| Crystal | Symmetry | System | Theory | Remark | Calculated electronic band gap [eV] | experiment |
|---|---|---|---|---|---|---|
| ferroelectric orthorhombic HfO2 | - | +2.4% isotropic strain within the (010) plane | WC | - | 4.2 | unstrained HfO2 (monoclinic, P21/c): band gap 6.0 eV (approximate) |
| In3SSeTe | Cm | - | HSE06@PBE | - | 1.1 | - |
| Al4SSeTe2 | P3m1 | -1.5% isotropic strain within the (0001) plane | B3PW91 | - | 1.8 | - |
| InGaAsSb | P3m1 | - | PBE+D3 | - | 0.0 | - |
| NiGa2O4 (nickel gallium oxide) | I4/mmm | - | PBEsol | - | 0.0 | NiGa2O4 (alloy, Fd-3m): band gap 3.8 eV (film, spectroscopic ellipsometry) |
| Co-Ni-Cu compound CoNi6Cu | P4/mmm | uniaxially strained by -0.8% along [001] | PBEsol | - | 0.0 | - |
| Mo4S4Se3Te | P3m1 | - | GFN1-xTB (tight binding) | doubtful: it relaxed to a cell whose proportions differ from the given one's by over 8% | 0.3 | - |
| α-SnS | Pnma | - | PBE0 | - | 2.2 | band gap 1.09 eV (orthorhombic, 300 K) |
| Cd4S3Se | P3m1 | at p = 4 GPa | WC+SOC | - | 0.6 | - |
| Ni3P | Pm-3m | - | LDA | - | 0.0 | Ni3P (I-4): band gap 0 eV (a metal, no gap) |
| Ba-Ir-Ag-In compound BaIrAgIn2 | I4mm | uniaxially strained by -0.5% along [110] | PBEsol | - | 0.0 | - |
| orthorhombic CsPbBr3 | Pnma | +1% uniaxial strain along [100] | PBEsol | - | 2.8 | - |
| S3SeSn2 | Cm | - | PBE+D3 | - | 1.0 | - |
| As2GaIn2Sb | P3m1 | under +5.4% shear between [1-100] and [0001] | LDA | - | 0.0 | - |
| Ge4SSe2Te | Pm | - | GW (G0W0 from PBE) | - | 0.8 | - |
| YSc2N3 (yttrium scandium nitride) | P-3m1 | at p = 3 GPa | PBEsol | - | 0.0 | - |
| gamma-CuBr | F-43m | +2% uniaxial strain along [111], other dimensions held | optB86b-vdW | - | 0.4 | unstrained CuBr (cubic, F-43m): band gap 2.94 eV (293 K) |
| HfVO4 (hafnium vanadium oxide) | P21 | - | PBE | - | 0.0 | - |
| AsFMo | R3m | - | GW (G0W0 from PBE) | - | 1.6 | - |
| Hf2O8SiSn | I-4m2 | ε_biax = +2% in the (001) plane, all other strains zero | PBE0@PBE | - | 5.9 | - |
| GaAs (gallium arsenide) | F-43m | using the GaP cell parameters | B3PW91 | - | 2.2 | unstrained GaAs (zincblende, F-43m): band gap 1.42 eV (298 K) |
| NbTiAlC (niobium titanium aluminum carbide) | P3m1 | - | PBE | - | 0.0 | - |
| YTlO3 | R32 | - | HSE06 | - | 2.4 | - |
| MoS2 (molybdenum sulfide) | - | isolated sheet | LDA | - | 1.9 | - |